Computed values

## AlNi₃Ca₃ (Cmcm, orthorhombic)
DFT-r2SCAN results
calculated band gap: 0.00 eV

## IrPtO₄ (I4₁md, tetragonal)
DFT-HSE06 results
calculated band gap: 1.16 eV

## bismuth indate (C2/c, monoclinic)
DFT-HSE06 results
calculated band gap: 4.18 eV

## Y₂I₂Cl (C2/m, monoclinic)
DFT-HSE06 results
calculated band gap: 0.98 eV

## Y2Ni16Al (R3m)
DFT-r2SCAN results
calculated band gap: 0.00 eV

## CuRbC₂ (P4/mmm, tetragonal)
DFT-HSE06 results
calculated band gap: 2.98 eV

## palladium phosphide sulfide (Pbcn, orthorhombic)
DFT-HSE06 results
calculated band gap: 1.81 eV
expt.: band gap = 1.45 eV

## SnIn₂S (I-42d, tetragonal)
GW (G₀W₀@HSE06) results
calculated band gap: 0.33 eV

## AgNTe₂ (Cmmm, orthorhombic)
DFT-HSE06 results
calculated band gap: 0.00 eV

## Bi₂TmO₄Br (P4/mmm, tetragonal)
DFT-HSE06 results
remark: 4f levels left out
calculated band gap: 2.37 eV

## SnMnRb₂I₆ (R-3, rhombohedral)
DFT-HSE06 results
calculated band gap: 2.43 eV

## GaTl₂NaF₆ (Fm-3m, cubic)
DFT-HSE06 results
calculated band gap: 5.59 eV